Benchmark for Na2Zn2S3 (C2/c)

Band gap: calculated: r2SCAN+rVV10 2.80 eV; r²SCAN 2.82 eV; HSE 3.40 eV | experiment: 3.6 eV (powder, diffuse reflectance)